Benchmark for CeBS3 (Pna21)

Volume: calculated: r²SCAN 20.79 Å³/atom | expt.: 20.45 Å³/atom (298 K, diffraction)